First-principles data

Task: estimate the r2SCAN+rVV10 result for CoFeNi₅Pd (P4/mmm).
Answer: net magnetic moment μ 1.15 Bohr magnetons per atom

Task: estimate the PBE result for N₂VW (Pmm2).
Answer: density of states N(E) averaged over approximately E_F ± 0.2 eV 0.477 states/eV per atom

Q: What does PBE give for In2GaAl3Sb6 (Cm)?
A: The density is 4.785 g cm⁻³, the average nearest-neighbor distance ⟨d_NN⟩ is 2.721 Å, the cell parameter a is 16.69 Å, the cell length b is 4.487 Å, the unit-cell edge length c is 10.70 Å and the cell angle beta (conventional cell) is 105.8 °.

Q: What does GLLB-SC give for Ge₄SSe₃ (Pm) (external pressure of 4 GPa)?
A: The calculated minimum direct band gap is 1.234 eV.

Q: What does PBE give for InBAsSb (Pmm2) (remark: doubtful: it includes the strain energy of another functional's geometry)?
A: The enthalpy of formation is 0.30 eV/atom.

Task: estimate the PET-OMat-S (machine-learned potential) result for ZnGeN2 (R3m).
Answer: G_Hill 78.09 GPa, Young's modulus E in the Hill approximation 198.0 GPa, second-order elastic constant C11 265.7 GPa, second-order elastic constant C12 95.64 GPa, second-order elastic constant C13 66.73 GPa and second-order elastic constant C33 288.0 GPa

Task: estimate the r2SCAN result for GeO₄Si (Cmmm) (+3% equibiaxial strain in (001)).
Answer: wavenumber of the lowest-lying optical phonon at the Brillouin zone centre (negative if imaginary) 203.8 cm-1 and mean electronic dielectric constant ε_∞ 3.658

Q: What does PBEsol give for Cd₁₃Fe (C2/m)?
A: The density of states N(E) averaged over approximately E_F ± 0.4 eV is 0.383 states/eV per atom, the spin polarization near the Fermi level is -22.65 % and the maximum spin magnetic moment on a single atom is 2.091 μ_B.

Task: estimate the r2SCAN result for Pb4FeTaO8 (Cmmm) (remark: doubtful).
Answer: harmonic mean of the directional hole effective masses 1.072 m0

Task: estimate the PBE result for LiPd₂Sn (Fm3̄m).
Answer: enthalpy of formation -0.64 eV/atom

Task: estimate the r2SCAN result for rock-salt BaO (Fm-3m).
Answer: harmonic mean of the directional hole effective masses 1.048 m0

Task: estimate the MACE-MPA-0 (machine-learned potential) result for CoNi3SiV3 (Pm).
Answer: bulk modulus 187 GPa

As measured, PbBr2 (Pnma) has a band gap of 4.1 eV (8 K, two-photon excitation spectroscopy).
Task: estimate the GW (G₀W₀@PBEsol) result for lead dibromide (R3̄m).
Answer: calculated band gap 3.64 eV

Task: estimate the LDA result for NiCoIn (P3m1).
Answer: density of states N(E) averaged over approximately E_F ± 0.2 eV 1.250 states/eV per atom, spin polarization near the Fermi level -59.41 % and maximum spin magnetic moment on a single atom 1.371 μ_B

Q: What does PET-OMat-S (machine-learned potential) give for FeNiPdPt (Pmmm)?
A: The enthalpy of formation is -0.15 eV/atom.

Experiment gives In0.75Ga0.25P (P63mc) a band gap of 1.6 eV (nanostructure, 10 K, photoluminescence assigned to band-to-band emission).
Q: What does PBE give for GaIn₃P₄ (R3m) (uniaxial strain ε = +1% along [0001])?
A: The calculated band gap is 0.34 eV.

Task: estimate the LDA result for a 2D sheet of tin(II) oxide (ε = +3% along the shortest lattice translation, zero transverse strain).
Answer: ionization potential 5.60 eV

Task: estimate the HSE06 result for BrCs₂I (P4/mmm).
Answer: calculated minimum direct band gap 5.095 eV

Task: estimate the PBE result for BiMn₆Sn (P6̄m2) (-1% equibiaxial strain in (112̄0)).
Answer: cell volume per atom 14.2 Å³ per atom

Measurements on GaP (zincblende, F-43m) find a Debye temperature of 450 K.
Q: What does LDA give for wurtzite gallium monophosphide?
A: The Debye characteristic temperature from elastic data is 437.4 K.

Task: estimate the PBE+D3(BJ) result for NbPdS₆Ta (Cm) (uniaxial strain ε = +0.75% along [010]).
Answer: cell parameter a 11.54 Å, cell length b 3.264 Å, unit-cell edge length c 9.809 Å, density 5.670 g cm⁻³, average nearest-neighbor distance ⟨d_NN⟩ 2.400 Å and shortest Ta–neighbor distance in the first coordination shell 2.476 Å

Q: What does vdW-DF-cx give for HfNi₂ (Fd3̄m) (lattice parameters set to HfZn₂ values)?
A: The wavenumber of the lowest-lying optical phonon at the Brillouin zone centre (negative if imaginary) is 40.89 cm-1.

Q: What does MACE-MPA-0 (machine-learned potential) give for Al₅Cu₃ (Pm) (uniaxial strain ε = +1% along [100])?
A: The energy relative to the unstrained structure is 0.357 meV atom⁻¹ and the σ_uniaxial (tensile > 0) is 0.785 GPa.

Task: estimate the PBEsol result for N₂TaW (P3m1) (+0.8% equibiaxial strain in (0001)).
Answer: cell volume per atom 12.4 Å³ per atom

Q: What does PET-OMat-S (machine-learned potential) give for Ni3Cu3Al2 (P-4m2)?
A: The G_Hill is 62.29 GPa, the Young's modulus E in the Hill approximation is 165.1 GPa, the second-order elastic constant C11 is 214.9 GPa, the second-order elastic constant C12 is 112.2 GPa, the second-order elastic constant C13 is 143.4 GPa and the second-order elastic constant C33 is 186.8 GPa.

Q: What does LDA give for Au3Cu3Sn5Bi (P3m1) (remark: doubtful: it includes the strain energy of another functional's geometry)?
A: The enthalpy of formation is -0.12 eV/atom.

Q: What does PET-OMat-S (machine-learned potential) give for a 2D sheet of MoSSe (in-plane uniaxial ε = +0.5%, ⊥ shortest lattice translation)?
A: The energy relative to the unstrained structure is 0.205 meV atom⁻¹ and the uniaxial stress (tension positive) is 0.469 N/m.

When unstrained BiSI (Pnma) is measured, the volume is 29.62 Å³/atom (diffraction).
Q: What does rev-vdW-DF2 give for demicheleite-(I) (bismuth thioiodide) (uniaxial strain ε = -1.5% along [100])?
A: The cell volume per atom is 30.4 Å³ per atom.

As measured, Ba2O6TiZr (alloy, Pm-3m) has a band gap of 3.3 eV (diffuse reflectance).
Q: What does WC give for Ba₂O₆TiZr (P4/mmm)?
A: The calculated band gap is 2.17 eV.

Experiment gives LiAl (Fd-3m) at ambient pressure a melting point of 993 K.
Q: What does r2SCAN give for NaTl-type lithium aluminide (external pressure of 8 GPa)?
A: The density of states N(E) averaged over approximately E_F ± 0.2 eV is 0.119 states/eV per atom and the melting temperature is 1323 K.

Task: estimate the optB88-vdW result for IrSi₂ (Fm3̄m) (uniaxial strain ε = +1.2% along [001]) (remark: without LO-TO splitting).
Answer: maximum zone-center phonon frequency (no LO-TO splitting) 301 cm-1

Q: What does rev-vdW-DF2 give for STeZn₂ (P4̄m2) (-2.25% equibiaxial strain in (110))?
A: The cell volume per atom is 24.1 Å³ per atom.